Within HSE06, ordered In0.5Al0.5P0.5As0.5 (space group R3m, No. 160) (P = 1 GPa) is found to have a calculated smallest direct gap of 2.139 eV. InNbO4 (space group F-43m) (on the lattice of YNbO4) was studied in r²SCAN, where its calculated smallest direct gap equals 4.466 eV. ordered Mg0.5Hg0.5S (space group R-3m, No. 166) (P = 4 GPa) was studied in HSE06, where its calculated smallest direct gap equals 2.829 eV. In experiments on BeTe (F-43m), the smallest direct gap is 4.2 eV. wurtzite beryllium telluride was studied in DD-RSH-CAM, where its calculated smallest direct gap equals 3.684 eV. RbO2Cl (space group Cmcm, No. 63) (-1% equibiaxial strain in (001)) was studied in N12-SX, where its calculated smallest direct gap equals 4.835 eV. CsRbCdSnCl6 (space group R3, No. 146) was studied in DD-r2SCANH, where its calculated smallest direct gap equals 4.668 eV. Within r²SCAN, Y6C3Se2S (space group C2/m) (remark: doubtful: the gap is so narrow that the bands may be crossed or inverted) is found to have a calculated smallest direct gap of 0.456 eV. In2Ga5Sb7 (space group R3m, No. 160) was studied in HSEsol, where its calculated smallest direct gap equals 0.419 eV. Measurements on unstrained BAs (zinc blende, F-43m) find a smallest direct gap of 4.12 eV (300 K, spectroscopic ellipsometry). cubic boron arsenide (space group F-43m, No. 216) (strained +3.38% in shear between [110] and [001]) was studied in PBEsol+SOC, where its calculated smallest direct gap equals 2.745 eV. Cd3PBrI2 (space group Pm) was studied in HISS+SOC, where its calculated smallest direct gap equals 2.510 eV. Within HSE06, trigonal silver dicyanamide (space group P3_121, No. 152) (uniaxial strain ∥ [1-100]: +2%) is found to have a calculated smallest direct gap of 4.714 eV. LaTaO4 (space group I41/a) was studied in r2SCANh+SOC, where its calculated smallest direct gap equals 6.277 eV. O1-nickel dioxide (space group P-3m1, No. 164) (uniaxial strain ∥ [1-100]: +1.5%) was studied in HSE06+D3(BJ), where its calculated smallest direct gap equals 2.492 eV. MgIn2Te4 (space group P-42m) was studied in HSE06, where its calculated smallest direct gap equals 1.606 eV and its hole mass (harmonic mean over directions) equals 0.352 m_e. Within B3LYP, Sn2PtSSe5 (space group P3m1, No. 156) (P = 6 GPa) (remark: doubtful: the step to a band edge, which was taken from another method's bands, may not hold here) is found to have a calculated smallest direct gap of 1.975 eV. Within LDA, GaAl2PAs2 (space group Imm2) is found to have a calculated smallest direct gap of 1.615 eV.